Calculated properties

Within DFT-LDA, Bi$_3$SbTe$_6$ [R3m] (+2% biaxial strain in the (0001) plane, other dimensions held) (remark: doubtful: the gap is so narrow that the bands may be crossed or inverted) is found to have a calculated smallest valence-to-conduction band gap at the same k-point of 0.101 eV.
orthorhombic tridymite (SiO$_2$) [C222$_1$] (+1.5% uniaxial strain along [010]) was studied in DFT (PBEsol), where its calculated smallest valence-to-conduction band gap at the same k-point equals 5.575 eV. As measured, unstrained SiO2 (P42/mnm) has an optical gap of 8.75 eV (single crystal, 290 K, optical absorption threshold).
Within r²SCAN+D3(BJ), InS [P-6m2] is found to have a calculated smallest valence-to-conduction band gap at the same k-point of 1.240 eV. In experiments on InS (orthorhombic, Pnnm), the smallest direct gap is 2.58 eV (single crystal, 10 K, optical absorption).
Within GFN1-xTB (tight binding), SiGe [Imm2] (remark: doubtful: the gap is so narrow that the bands may be crossed or inverted) is found to have a calculated smallest valence-to-conduction band gap at the same k-point of 0.049 eV.
Within DFT (PBEsol), HfSi$_2$N$_4$ [I$\bar{4}$2d] is found to have a calculated smallest valence-to-conduction band gap at the same k-point of 3.167 eV.
HfGeO$_4$ [Cmmm] (+3.6% shear strain between [001] and [100]) was studied in DFT (PBE), where its calculated smallest valence-to-conduction band gap at the same k-point equals 1.194 eV.
Within DFT (PBEsol), ordered CdSe$_{0.25}$Te$_{0.75}$ [Cm] (+1.2% biaxial strain in the (100) plane) is found to have a calculated smallest valence-to-conduction band gap at the same k-point of 0.361 eV.
Within B3LYP, ordered In$_{0.5}$Al$_{0.5}$Sb [P$\bar{4}$m2] is found to have a calculated smallest valence-to-conduction band gap at the same k-point of 1.635 eV.
MgZn$_2$Se$_3$ [P3m1] (on the lattice of MgZn2S3) was studied in HSE06@PBE, where its calculated smallest valence-to-conduction band gap at the same k-point equals 3.263 eV.
CsPbClI$_2$ [Pmmm] was studied in GW (G0W0 from PBE), where its calculated smallest valence-to-conduction band gap at the same k-point equals 3.647 eV.
ordered In$_{0.4}$Al$_{0.6}$P$_{0.6}$As$_{0.4}$ [R3m] (+1.6% biaxial strain in the (0001) plane) was studied in DFT (PBEsol), where its calculated smallest valence-to-conduction band gap at the same k-point equals 1.303 eV.
Within LAK, Sn2HfZrO6 [P4/mmm] (on the lattice of Pb2HfZrO6) is found to have a calculated smallest valence-to-conduction band gap at the same k-point of 2.325 eV.